We ran r²SCAN+D3 on Na<sub>2</sub>LiVO<sub>4</sub> (I-42m) and found that its average volume per atom is 13 Å3/atom.
When Cs<sub>2</sub>NaAlF<sub>6</sub> (Fm-3m) is calculated with r²SCAN+rVV10, the average volume per atom is 16 Å3/atom. As measured, Cs2NaAlF6 (R-3m) has a volume of 16.42 Å³/atom (diffraction).
When VO(AsO<sub>4</sub>) (P4/n) is calculated with r²SCAN+U+rVV10, the average volume per atom is 12 Å3/atom. In the lab, VO(AsO4) (P21/c) shows a volume of 11.92 Å³/atom (298 K, diffraction).
When LiFeAs<sub>2</sub>O<sub>7</sub> (P2<sub>1</sub>) is calculated with r²SCAN+U, the average volume per atom is 13 Å3/atom.
When CsInCl2F2 (P4/mmm) is calculated with HSE06, the average volume per atom is 26 Å3/atom.
When Pt<sub>2</sub>AlBr<sub>7</sub> (P-1) is calculated with r²SCAN+D4, the average volume per atom is 31 Å3/atom.
When N5S5Cl (C2/c) is calculated with r²SCAN+D4, the average volume per atom is 18 Å3/atom.
We ran r²SCAN+U on CdVF4 (Cmmm) and found that its average volume per atom is 14 Å3/atom.
When Mn<sub>4</sub>Fe<sub>2</sub>Zn (I4/mmm) is calculated with r2SCAN, the average volume per atom is 13 Å3/atom.
When CsCrCl2F (I4/mcm) is calculated with r²SCAN+rVV10, the average volume per atom is 24 Å3/atom.
We ran r2SCAN on tetragonal LaVO<sub>4</sub> and found that its average volume per atom is 15 Å3/atom. In experiments on LaVO4 (P21/c), the volume is 13.90 Å³/atom (293 K, diffraction).
We ran r2SCAN on Li<sub>5</sub>Mn<sub>2</sub>NbO<sub>8</sub> (I4/m) and found that its average volume per atom is 9 Å3/atom.
We ran r2SCAN on ThMoPd<sub>6</sub> (P6<sub>3</sub>/mmc) and found that its average volume per atom is 17 Å3/atom.
When In<sub>3</sub>VF<sub>6</sub> (P1) is calculated with r²SCAN+U, the average volume per atom is 18 Å3/atom.
When KAg<sub>2</sub>SbS<sub>4</sub> (I-42m) is calculated with r²SCAN+rVV10, the average volume per atom is 25 Å3/atom. Experimentally, it has a volume of 25.01 Å³/atom (diffraction).
When Li4Ba3Cu2S6 (I4/mmm) is calculated with r2SCAN, the average volume per atom is 20 Å3/atom.
When Sr<sub>3</sub>Re<sub>2</sub>O<sub>9</sub> (R-3m) is calculated with r2SCAN, the average volume per atom is 13 Å3/atom.
We ran r2SCAN on TiMnPdAl (F-43m) and found that its average volume per atom is 15 Å3/atom.
We ran r2SCAN on SrMnPt<sub>2</sub>(CN)<sub>4</sub> (C2/m) and found that its average volume per atom is 16 Å3/atom.
When BaCr2As2 (I4/mmm) is calculated with PBE, the average volume per atom is 22 Å3/atom.
We ran PBE on LiIrAl2 (Fm-3m) and found that its average volume per atom is 14 Å3/atom. Experimentally, it has a volume of 13.54 Å³/atom (diffraction).
We ran r2SCAN on Li3AsSe3 (R3c) and found that its average volume per atom is 22 Å3/atom.
We ran r2SCAN on V<sub>3</sub>Ni<sub>12</sub>Rh<sub>8</sub>B<sub>6</sub> (Fm-3m) and found that its average volume per atom is 11 Å3/atom.
We ran r²SCAN+D4 on HgO (P4<sub>1</sub>22) and found that its average volume per atom is 19 Å3/atom. In experiments on HgO (Imm2), the volume is 16.13 Å³/atom (diffraction).